{"compound": "TiS", "space_group": "P-6m2, hexagonal", "experimental value": "TiS (R-3m): volume 14.86 Å³/atom (diffraction)", "method": "r²SCAN", "average volume per atom [Å^3/atom]": 15}
{"compound": "Rb2GeTeO6", "space_group": "P-31c, trigonal", "method": "r²SCAN", "average volume per atom [Å^3/atom]": 15}
{"compound": "LaScSi", "space_group": "P4/nmm", "method": "r²SCAN", "average volume per atom [Å^3/atom]": 26}
{"compound": "Na2ZnS2", "space_group": "Ibam", "method": "r²SCAN+rVV10", "average volume per atom [Å^3/atom]": 20}
{"compound": "Rb2AgSbCl6", "space_group": "R-3", "method": "r²SCAN+rVV10", "average volume per atom [Å^3/atom]": 29}
{"compound": "CuAsO4", "space_group": "C2/c, monoclinic", "method": "r²SCAN+rVV10", "average volume per atom [Å^3/atom]": 13}
{"compound": "LaFe2Si2", "space_group": "I4/mmm, tetragonal", "method": "r²SCAN", "average volume per atom [Å^3/atom]": 17}
{"compound": "Ni5PtBe4", "space_group": "P4/nmm, tetragonal", "method": "GGA-PBE", "average volume per atom [Å^3/atom]": 10}
{"compound": "Li2PbF6", "space_group": "P-31m, trigonal", "method": "r²SCAN+rVV10", "average volume per atom [Å^3/atom]": 12}
{"compound": "ZrGaSn", "space_group": "I4/mmm, tetragonal", "method": "r²SCAN", "average volume per atom [Å^3/atom]": 21}
{"compound": "Ti3B6H", "space_group": "R3, rhombohedral", "method": "r²SCAN", "average volume per atom [Å^3/atom]": 8}
{"compound": "Na3WO4Cl", "space_group": "P4/nmm, tetragonal", "experimental value": "volume 16.83 Å³/atom (293 K, diffraction)", "method": "r²SCAN", "average volume per atom [Å^3/atom]": 16}
{"compound": "Na4SiO4", "space_group": "C2/c", "experimental value": "Na4SiO4 (P-1): volume 12.71 Å³/atom (diffraction)", "method": "r²SCAN", "average volume per atom [Å^3/atom]": 13}
{"compound": "rock-salt CsH", "experimental value": "volume 32.40 Å³/atom (diffraction)", "method": "r²SCAN+rVV10", "average volume per atom [Å^3/atom]": 31}
{"compound": "BaLaY2In4", "space_group": "P4/mmm, tetragonal", "method": "GGA-PBE", "average volume per atom [Å^3/atom]": 30}
{"compound": "La2CoGaO6", "space_group": "R-3, rhombohedral", "method": "r²SCAN+U", "average volume per atom [Å^3/atom]": 11}
{"compound": "Sc2HCl", "space_group": "P3m1", "method": "r²SCAN", "average volume per atom [Å^3/atom]": 16}
{"compound": "NaBiF4", "space_group": "P4/mmm, tetragonal", "method": "r²SCAN", "average volume per atom [Å^3/atom]": 14}
{"compound": "Er2ScNi2", "space_group": "P4/mbm, tetragonal", "method": "r²SCAN", "average volume per atom [Å^3/atom]": 20}
{"compound": "Ba2Pt2BeI2", "space_group": "I4/mmm, tetragonal", "method": "r²SCAN", "average volume per atom [Å^3/atom]": 31}
{"compound": "Y2O2S", "space_group": "Amm2, orthorhombic", "method": "r²SCAN", "average volume per atom [Å^3/atom]": 18}
{"compound": "Os4AlSi3", "space_group": "I4/mmm, tetragonal", "method": "r²SCAN", "average volume per atom [Å^3/atom]": 13}
{"compound": "CaCu5", "space_group": "P6/mmm", "method": "r²SCAN", "average volume per atom [Å^3/atom]": 15}
{"compound": "Ba2In2O5", "space_group": "Ima2", "experimental value": "volume 16.97 Å³/atom (diffraction)", "method": "r²SCAN", "average volume per atom [Å^3/atom]": 17}